Simulation summary

According to HSE06+D3, CaSnO3 [R-3] has a calculated least direct gap of 5.31 eV, a calculated band gap with spin-orbit coupling of 5.02 eV, a density of 5.28 g/cm³ and an energy above competing phases of 23 meV/atom. When it is measured, the band gap is 4.4 eV (powder, optical absorption). When CaSnO3 (perovskite type, Pnma) is measured, the density is 5.572 g/cm³ (X-ray cell volume).

At the HSE06 level, tetragonal Hg₄MgS₅ [I-4] shows a calculated least direct gap of 1.17 eV.

According to PBE0, orthorhombic SnZrKF₇ [Pmna] has a calculated least direct gap of 6.43 eV, a calculated band gap with spin-orbit coupling of 6.17 eV, a density of 4.00 g/cm³ and an energy above competing phases of -8 meV/atom.

At the r2SCAN+U level, Al2MoO6 [P42/mnm] shows a calculated least direct gap of 1.49 eV.

At the HSE06 level, tetragonal Mg₅SeS₄ [I4/mmm] shows a calculated least direct gap of 3.66 eV.

According to HSE06, rhombohedral ZrMnO₃ [R3c] has a calculated least direct gap of 4.56 eV and a calculated band gap with spin-orbit coupling of 4.53 eV.

At the r2SCAN+U level, monoclinic NiTeO₄ [P2₁/c] shows a calculated least direct gap of 1.77 eV.

According to HSE06, monoclinic TaLaO₄ has a calculated least direct gap of 5.17 eV and a calculated band gap with spin-orbit coupling of 5.02 eV.